First-principles data

[r2SCAN+rVV10] tetragonal Rb2USe2Br2 [#139]: in-plane (ab) hole effective mass = 5.5 m_0
[r2SCAN meta-GGA] tetragonal SrCaAg2 [#123]: free-carrier plasma frequency = 5.62 eV, Fermi velocity vF (rms) = 6.61 ×10⁵ m/s, figure of merit ρ0λ = 11.3 ×10⁻¹⁶ Ω m², ωp,min = 5.59 eV, Drude plasma energy (maximum over directions) = 5.68 eV, resistivity–mean free path product along the best axis = 11.2 ×10⁻¹⁶ Ω m²
[r2SCAN meta-GGA] tetragonal La8Ge5P [#82]: number of electrons in occupied 5d states per La atom = 2.0, number of electrons in occupied 4f states per La atom = 0.2, centre of gravity of the occupied La 4f states with respect to the Fermi energy = -1.45 eV, number of electrons in occupied 4s states per Ge atom = 1.4, centre of gravity of the occupied Ge 4s states with respect to the Fermi energy = -7.82 eV, number of electrons in occupied 4p states per Ge atom = 3.0
[r2SCAN meta-GGA] YIrSb [P-62m]: E_f = -0.97 eV/atom
[r2SCAN meta-GGA] orthorhombic La2Co2AlC [#71]: electric field gradient (EFG) Vzz at carbon nuclei = -3.20 ×10²¹ V/m², C-site field-gradient asymmetry parameter = 0.01
[r2SCAN meta-GGA] hexagonal Ti3PN2 [#194]: spectral width of the indefinite-permittivity range = 0.00 eV, interband ε2 averaged over 800–2500 nm = 53
[r2SCAN meta-GGA] orthorhombic La3Cu4Si4 [#71]: ⟨V_Bader⟩(La) = 20.9 Å3, ⟨V_Bader⟩(Cu) = 15.3 Å3, ⟨V_Bader⟩(Si) = 21.6 Å3
[r2SCAN meta-GGA] monoclinic NbFe3Al2 [#12]: logarithmic volume derivative of the magnetic moment = 2.53, modulus of hydrostatic compression = 123 GPa
[r2SCAN meta-GGA] tetragonal ZrMn3Pt12 [#123]: volume per atom = 15.3 Å³ per atom
[r2SCAN meta-GGA] rhombohedral LaCoZn2 [#160]: number of electrons in occupied 5d states per La atom = 2.6, centre of gravity of the occupied La 5d states with respect to the Fermi energy = -2.00 eV, number of electrons in occupied 4f states per La atom = 0.2, centre of gravity of the occupied La 4f states with respect to the Fermi energy = -1.35 eV, number of electrons in occupied 3d states per Co atom = 7.9, centre of gravity of the occupied Co 3d states with respect to the Fermi energy = -1.94 eV
[HSE06 hybrid DFT] orthorhombic Ga5As3Te3 [#25]: calculated min. direct gap = 0.43 eV, calculated energy gap including spin-orbit interaction = 0.38 eV, calculated minimum vertical band gap in the presence of SOC = 0.42 eV
[r2SCAN meta-GGA] orthorhombic Gd2Rh2Cd [#71]: number of electrons in occupied 5d states per Gd atom = 2.1, centre of gravity of the occupied Gd 5d states with respect to the Fermi energy = -2.32 eV, number of electrons in occupied 4f states per Gd atom = 7.1, centre of gravity of the occupied Gd 4f states with respect to the Fermi energy = -5.29 eV, number of electrons in occupied 4d states per Rh atom = 8.5, centre of gravity of the occupied Rh 4d states with respect to the Fermi energy = -2.30 eV
[r2SCAN meta-GGA] trigonal RbKRhF6 [#156]: average partial charge on rubidium by Bader partitioning = 0.92 e, average partial charge on potassium by Bader partitioning = 0.92 e, average partial charge on rhodium by Bader partitioning = 2.00 e, average partial charge on fluorine by Bader partitioning = -0.64 e
[HSE06 hybrid DFT] orthorhombic Cd3ZnO4 [#65]: calculated electronic band gap = 0.92 eV [experiment: Cd3ZnO4 (alloy, Fm-3m): optical gap = 2.8 eV]
[r2SCAN meta-GGA] orthorhombic Mg3AgGa4 [#71]: volume per atom = 18.8 Å³ per atom
[HSE06 hybrid DFT] orthorhombic BaSrCu2O4 [#38]: calculated electronic band gap = 3.11 eV
[r2SCAN meta-GGA] Ce2(CN2)NCl [Cmmm]: electron effective mass along the a axis = 3.8 m_0, electron effective mass along c = 4.8 m_0, electron effective mass along [010] = 14 m_0
[r2SCAN meta-GGA] hexagonal Zr5PdSb3 [#193]: shortest Zr–Pd distance = 2.77 Å, smallest zirconium–zirconium separation d_min = 2.91 Å, shortest Zr–Sb distance = 2.97 Å
[r2SCAN meta-GGA] rhombohedral LuAlO3 (LuAP) [#167]: energy separation ΔE to the next valence band = 0.30 eV
[r2SCAN shifted to the HSE06 gap] orthorhombic LiSr3As2H [#62]: index of refraction for a-polarized light (589 nm) = 2.95, b-axis refractive index at 589 nm = 3.07, refractive index along the c axis at 589 nm = 3.01
[r2SCAN meta-GGA] monoclinic La6FeCu2 [#14]: DOS at EF = 1.03 per eV per atom
[r2SCAN+rVV10] monoclinic K3YBi2Te6 [#12]: energy separation ΔE to the next valence band = 0.01 eV
[r2SCAN meta-GGA] CuCrTiS4 [P2]: electron effective mass along [010] = 0.97 m_0, effective mass mn* for electrons 2° away from the c axis = 3.3 m_0, me* (2° from a*) = 12 m_0
[r2SCAN meta-GGA] orthorhombic Nb4W3Mo [#47]: spectral width of the indefinite-permittivity range = 0.00 eV, interband ε2 averaged over 800–2500 nm = 28
[r2SCAN+rVV10] monoclinic MgHgSe2 [#12]: me* (DOS) = 0.94 m_0, effective density of states at the conduction band edge at 300 K = 2.3e+19 cm⁻³, energy offset of the second conduction band from the first = 2.01 eV, hole effective mass mh* = 0.70 m_0, hole density-of-states effective mass = 2.6 m_0, valence-band effective DOS at 300 K = 1e+20 cm⁻³
[r2SCAN meta-GGA] Sc4MgRu2Ga [R-3m]: reflectance (λ = 450 nm) = 44 %, reflectance (λ = 550 nm) = 51 %, reflectance (λ = 633 nm) = 46 %, reflectance (λ = 650 nm) = 45 %
[r2SCAN meta-GGA] orthorhombic Sr2Mg3Pd4 [#64]: Sr 4d projected DOS at the Fermi level (states/eV per Sr atom) = 0.43, Pd 4d projected DOS at the Fermi level (states/eV per Pd atom) = 0.10
[r2SCAN meta-GGA] trigonal Ti3CAsN [#164]: Im ε_inter at ħω = 3 eV = 12, Im ε_inter at ħω = 5 eV = 8.6
[r2SCAN meta-GGA] gamma-orthorhombic boron: energy separation ΔE to the next valence band = 0.13 eV
[r2SCAN meta-GGA] hexagonal Ta2Co3Si [#194]: DOS at EF = 0.91 per eV per atom
[r2SCAN meta-GGA] orthorhombic AuGa [#63]: volume per atom = 18.6 Å³ per atom [experiment: AuGa (Pnma): volume = 17.14 Å³/atom (diffraction)]
[r2SCAN meta-GGA] monoclinic GaAl2P3 [#9]: average partial charge on gallium by Bader partitioning = 0.92 e, average partial charge on aluminum by Bader partitioning = 2.19 e, average partial charge on phosphorus by Bader partitioning = -1.76 e